First-principles data

orthorhombic copper germanium selenide by r2SCAN meta-GGA => lattice constant a 3.986 Å, lattice constant b 11.73 Å, lattice constant c 5.540 Å, density 5.600 g/cm³, mean distance to the nearest neighbour 2.386 Å, shortest distance from Ge to its first shell of neighbours 2.375 Å; vs measured: a = 5.55 Å (on the paper's own axes), density = 5.65 g/cm³
C₃Mo₂SiZr₂ in P6₃mc, No. 186, +0.75% [1-100] uniaxial strain by GGA-PBEsol => density of states within about 0.4 eV of the Fermi level 0.371 states/eV per atom, energy relative to the unstrained cell 0.711 meV/atom, uniaxial stress, positive in tension 2.389 GPa
sulphur in C2/m, No. 12 by GGA-PBE (remark: doubtful) => mean distance to the nearest neighbour 2.273 Å, lattice constant a 7.112 Å, lattice constant c 4.823 Å, β of the conventional cell 102.2 °, mean distance from the S site to its 6 nearest neighbours 2.798 Å
AlN₃ScY in Imm2, No. 44 by SevenNet-l3i5+D3(BJ) (machine-learned potential) => volume 11.5 Å³ per atom
SnGeSi2O8 in C2 by r2SCAN+rVV10 => formation energy -2.34 eV per atom
Ge₂Lu in Cmmm, No. 65, -2% (100) biaxial strain by r2SCAN meta-GGA => lattice constant a 3.923 Å, lattice constant b 15.43 Å, lattice constant c 3.865 Å, density 9.094 g/cm³, mean distance to the nearest neighbour 2.725 Å, shortest distance from Ge to its first shell of neighbours 2.534 Å
rock-salt GaP in Fm-3m by GFN1-xTB (tight binding) (remark: without LO-TO splitting) => highest zone-center phonon 130 cm⁻¹; vs measured: GaP (zinc blende, F-43m): highest zone-centre phonon = 367 cm⁻¹ (Raman spectroscopy)
bismuth trioxide in P-3m1, No. 164, at p = 1.5 GPa by GGA-PBE => volume 15.6 Å³ per atom; vs measured: Bi2O3 (P-421c) at ambient pressure: volume = 16.88 Å³/atom (diffraction)
titanium orthosilicate in Fmmm, No. 69 by GGA-PBE => density 1.804 g/cm³, mean distance to the nearest neighbour 1.688 Å, lattice constant a 5.489 Å, lattice constant b 13.22 Å, lattice constant c 14.20 Å, mean distance from the Ti site to its 4 nearest neighbours 1.808 Å
ordered SrHf₀.₅Zr₀.₅O₃ in P4/mmm, No. 123, at p = 10 GPa by PET-OMat-S+D3(BJ) (machine-learned potential) => volume 13.4 Å³ per atom
Al₂GaIn₃N₆ in Cm, No. 8, +1.2% (001) biaxial strain by GGA-PBEsol => theoretical band gap 0.86 eV
CuPt-ordered InGaSb2 in R3m by DFT-LDA => lowest optical phonon at the zone centre (negative if imaginary) 35.58 cm⁻¹
BiSb3Te6 in R3m, +2.4% uniaxial strain along [1-100] by PBE+D3(BJ) => mean transverse strain -0.785 %
rutile-type zirconium oxide, -1.5% (001) biaxial strain by GGA-PBE => energy relative to the unstrained cell 6.113 meV/atom, mean in-plane stress, positive in tension -5.068 GPa
cadmium metasilicate in C2/m, No. 12, -3% (100) biaxial strain by MACE-MPA-0 (machine-learned potential) => energy relative to the unstrained cell 17.16 meV/atom, mean in-plane stress, positive in tension -6.873 GPa
GdInMnO₄ in I4mm, No. 107 by PET-OMat-S (machine-learned potential) => elastic constant C11 198.8 GPa, elastic constant C12 173.1 GPa, elastic constant C13 27.43 GPa, elastic constant C33 129.5 GPa, elastic constant C44 -197.0 GPa
bcc ruthenium metal by GGA-PBE => density of states within about 0.2 eV of the Fermi level 1.881 states/eV per atom, mean Fermi velocity 3.802 10⁵ m/s
Pb2SiC in Cm by PET-OMAD-S (machine-learned potential) => bulk modulus 55 GPa
ordered Mg₀.₅Zn₀.₅O in P3m1, No. 156, (0001) biaxial strain, ε∥ = +1.5%, ε⊥ = 0 by MACE-MPA-0 (machine-learned potential) => lowest optical phonon at the zone centre (negative if imaginary) 127.2 cm⁻¹
AlB3N2P2 in P3m1, +2.4% biaxial strain in the (0001) plane by PBE+D3(BJ) => density of states within about 0.2 eV of the Fermi level 0.192 states/eV per atom, mean in-plane stress, positive in tension 10.49 GPa
MgZnSSe in P4/mmm by PET-OMat-S (machine-learned potential) => formation energy -0.88 eV per atom
N₂NaNb in R-3m, No. 166, +2% (0001) biaxial strain by GGA-PBEsol => electron effective mass 0.68 electron masses
ordered Hf₀.₅Ti₀.₅N in C2/m, No. 12, +3% (100) biaxial strain by GGA-PBEsol => volume 10.8 Å³ per atom
Pd₃Pt₅Si₈ in Pm, No. 6, at p = 3 GPa by LAK => density of states within about 0.4 eV of the Fermi level 0.229 states/eV per atom
ordered K₀.₅Na₀.₅Cl in P-3m1, No. 164, +1.5% (0001) biaxial strain by GW (G0W0@PBE) => theoretical band gap 7.78 eV
orthorhombic Ca₃Mn₂O₇ in Cmc2₁, No. 36, ε = +3% along [001], all other strain components zero by mBJ => largest spin moment on one atom 2.509 μB
HfN₃TiV in I4mm, No. 107, +1.2% (001) biaxial strain by GGA-PBEsol => density of states within about 0.2 eV of the Fermi level 0.553 states/eV per atom, energy relative to the unstrained cell 6.025 meV/atom, mean in-plane stress, positive in tension 7.949 GPa
ordered In₀.₅Al₀.₅P in R3m, No. 160, +2% (0001) biaxial strain by GFN1-xTB (tight binding) => energy relative to the unstrained cell 7.345 meV/atom, mean in-plane stress, positive in tension 2.406 GPa
fcc Fe in Fm-3m by MACE-MPA-0 (machine-learned potential) (remark: not the ground state) => bulk modulus 63 GPa; vs measured: bulk modulus = 127 GPa (fcc, zero-pressure value from linear pressure fit, synchrotron X-ray diffraction)
ordered TiGa₀.₂₅Al₀.₇₅ in Cmmm, No. 65 by optB88-vdW => density of states within about 0.2 eV of the Fermi level 0.843 states/eV per atom
AlC₂CdTi₄ in P-6m2, No. 187 by GGA-PBE => volume 14.6 Å³ per atom
NbS₄Ti in P-6m2, No. 187 by PBE+D3(BJ) => bulk modulus 54 GPa